Calculated properties

Formula	Symmetry	Case	expt.	Functional	Remark	Result
inverse Heusler AlCoTi2	-	-	-	GGA-PBEsol	without LO-TO splitting	highest phonon wavenumber at q = 0 (without LO–TO splitting) 342 cm⁻¹
AlPS3Se	#1	-	-	optB88-vdW	-	volume per atom 23.3 Å^3/atom
ZnSc6GeN8	#111	-	-	GW (G0W0@HSE06)	-	calculated minimum vertical band gap 3.315 eV
Bi2Pb4O	#139	-	-	GGA-PBEsol	-	lowest zone-centre optic mode frequency (negative when imaginary) -104.4 cm⁻¹
MoZr3Si2	#42	-	-	r2SCAN meta-GGA	-	volume per atom 17.8 Å^3/atom
GaInP2	#156	at 1 GPa	GaInP2 (phase not stated) at ambient pressure: band gap 1.8 eV	OFR2	-	calculated bandgap 0.84 eV
GaCuSrN	#129	-	-	GGA-PBEsol	-	volume per atom 16.7 Å^3/atom
AlIn5As2Sb4	#156	+1% biaxial strain in the (0001) plane	-	MACE-MPA-0 (machine-learned potential)	without LO-TO splitting	highest phonon wavenumber at q = 0 (without LO–TO splitting) 298 cm⁻¹
Zn4BeS3Te2	#160	+1% biaxial strain in the (10-10) plane	-	PET-OMat-S (machine-learned potential)	-	volume per atom 22.9 Å^3/atom
orthorhombic lanthanum orthotantalate	-	+2% uniaxial strain along [010], other dimensions held	-	CAM-B3LYP	-	calculated minimum vertical band gap 8.287 eV
Cu2MgGeSe3Te	#8	-	-	SevenNet-l3i5 (machine-learned potential)	-	ΔEf -0.43 eV/atom
Sn2CdBeSbAs3	#8	-3.6% biaxial strain in the (001) plane	-	r2SCAN meta-GGA	-	lattice constant a 8.202 Å; lattice parameter b 8.210 Å; c-axis length 7.291 Å; ρ 5.733 g/cm³; average nearest-neighbour interatomic distance 2.404 Å; shortest Sb nearest-neighbour distance 2.425 Å
Ga2CuPd	#123	-	-	r2SCAN meta-GGA	-	volume per atom 14.0 Å^3/atom
barium tellurite	#11	-	smallest direct gap 3.8 eV (powder, diffuse reflectance)	HISS	-	calculated minimum vertical band gap 4.326 eV
Sc2GaAlN4	P2/m	-	-	PET-OMat-S (machine-learned potential)	without LO-TO splitting	highest phonon wavenumber at q = 0 (without LO–TO splitting) 647 cm⁻¹
Al5AsSb4	#160	at 1.5 GPa	-	HSEsol	-	lowest zone-centre optic mode frequency (negative when imaginary) 39.91 cm⁻¹
ZrO2	P42/nmc	-	volume 11.13 Å³/atom (diffraction)	GGA-PBEsol	-	volume per atom 11.1 Å^3/atom
Al6GaAs5P2	#160	-	-	GGA-PBEsol	-	hole eff. mass (directional harmonic avg.) 0.239 m0; G_VRH 41.85 GPa; VRH-averaged elastic modulus E 106.0 GPa; C11 139.9 GPa; C12 48.23 GPa
InNdOSe2	#129	at 1.5 GPa	-	GGA-PBEsol	-	relative volume change -2.396 %
CrVB4	#47	-	-	GGA-PBEsol	-	net magnetic moment μ 0.13 Bohr magnetons per atom
FeC2N2S2	#2	-	FeC2N2S2 (C2/m): volume 16.92 Å³/atom (10 K, diffraction)	BEEF-vdW	-	volume per atom 17.4 Å^3/atom
BaY2S2Se2	Cccm	-	-	r2SCAN meta-GGA	-	static dielectric constant ε0 9.9
Ag2Mn	#129	-	-	r2SCAN meta-GGA	not the ground state	volume per atom 16.6 Å^3/atom
InMg3Pt2	#224	-	-	GGA-PBEsol	doubtful	mean density of states in a window of roughly ±0.4 eV centred on EF 0.391 states/eV per atom; E_mix (ref. PtIn2 and PtMg2, both Fm-3m) -22.48 meV atom⁻¹
Ir2YCa	#123	-	-	HSE06 hybrid DFT	-	ΔEf -0.51 eV/atom
Al2BaSe2Te2	#66	-	-	PET-MAD-S 1.6 (machine-learned potential)	-	ΔEf -1.30 eV/atom
CuMo3	#71	-	-	HSE06 hybrid DFT	-	volume per atom 14.7 Å^3/atom
RbNaSe	#129	-	-	r2SCAN meta-GGA	-	volume per atom 34.0 Å^3/atom
stannite ZnCu2SiTe4	-	+1.5% uniaxial strain along [110]	-	PET-OMAD-S (machine-learned potential)	-	lowest zone-centre optic mode frequency (negative when imaginary) 51.16 cm⁻¹
Sn2CdPbSe4	#47	-	-	AM05	-	lowest zone-centre optic mode frequency (negative when imaginary) -31.67 cm⁻¹
Ag3PdNi	P2/m	at 16 GPa	-	r2SCAN meta-GGA	-	mean density of states in a window of roughly ±0.2 eV centred on EF 0.479 states/eV per atom
diindium pentatelluride	#87	-	-	r2SCAN meta-GGA	-	C33 54.34 GPa; C44 11.50 GPa; highest zone-center phonon frequency of the computed cell 191.3 cm⁻¹; Hill-averaged Poisson ratio 0.171; longitudinal sound velocity vl (polycrystalline) 2.496 km/s; aggregate shear-wave velocity VS 1.572 km/s